Computed values

rhombohedral Ba2IrNi (space group R3m) by rVV10 → magnetization M 0.1 μB/atom
rhombohedral CuCd2Zn3O6 (space group R3) by DFT-LDA → magnetization M 0.1 μB/atom
gupeiite (triiron silicide) by BLYP → magnetization M 1.3 μB/atom; vs expt.: saturation moment per atom 1.2 μB (DO3, extrapolated to 0 K)
inverse Heusler Mn2FeGa (space group F-43m), (001)-plane biaxial strain: -1% by r²SCAN → magnetization M 1.8 μB/atom; vs expt.: unstrained Mn2FeGa (tetragonal Heusler (D0_22-type), I4/mmm): saturation moment per atom 0.1775 μB (5 K, magnetometry)
monoclinic Y2VFeO2Se4 (space group C2/m) by PBEsol+SOC → magnetization M 0.2 μB/atom
monoclinic BeMn3Te4 (space group Cm) by TASK → magnetization M 0.0 μB/atom
La2TiTe (space group R-3m) by PBEsol+SOC (remark: not the ground state) → magnetization M 0.5 μB/atom
LiRuF6 (space group P312) by PBEsol+SOC → magnetization M 0.4 μB/atom
cubic ZrCo5 (space group F-43m) by PBEsol+SOC → magnetization M 1.1 μB/atom
tetragonal V3O4 (space group I4/mmm), using the Ti3O4 cell parameters by GGA-PBEsol (remark: doubtful) → magnetization M 0.2 μB/atom
rhombohedral NbMo2CrO6 (space group R3), using the VMo2CrO6 cell parameters by r²SCAN+rVV10 (remark: doubtful) → magnetization M 0.1 μB/atom
rhombohedral MgCrF6 (space group R-3) by PBEsol+SOC → magnetization M 0.2 μB/atom
trigonal Mn8SeTe7 (space group P3m1) by DFT-LDA (remark: not the ground state) → magnetization M 2.5 μB/atom
orthorhombic EuScZn4 (space group Pmmm) by r²SCAN → magnetization M 1.2 μB/atom
orthorhombic Ti3Ag5 (space group Amm2) by DFT-LDA → magnetization M 0.2 μB/atom
MgNiO2 (space group I41/amd), +1% biaxial strain in the (001) plane by GGA-PBEsol (remark: not the ground state) → magnetization M 0.4 μB/atom
tetragonal PtPd3Mn4 (space group I4/mmm), uniaxially strained by -2.4% along [100] by GGA-PBEsol → magnetization M 0.0 μB/atom
1T-vanadium diselenide, uniaxially strained by +2% along [0001] by HSE12s → magnetization M 0.4 μB/atom
hexagonal TiN (titanium nitride) (space group P-6m2) by r²SCAN+rVV10 → magnetization M 0.4 μB/atom
tetragonal Cs2MoF5 (space group P4/mmm), (001)-plane biaxial strain: +0.75% by r²SCAN (remark: not the ground state) → magnetization M 0.4 μB/atom
Heusler NbCo2Al (space group Fm-3m), +3% shear strain between [001] and [110] by r²SCAN+rVV10 → magnetization M 0.5 μB/atom; vs expt.: unstrained NbCo2Al (Fm-3m): saturation moment per atom 0.338 μB (at 4.2 or 5 K)
tetragonal Ba2FeAuN (space group P4/mmm) by HSE → magnetization M 0.5 μB/atom
cubic CrFe4Pd (space group F-43m) by r²SCAN+rVV10 → magnetization M 2.5 μB/atom
NiGaO3 (space group P63/mmc), +1% biaxial strain in the (11-20) plane by rev-vdW-DF2 → magnetization M 0.2 μB/atom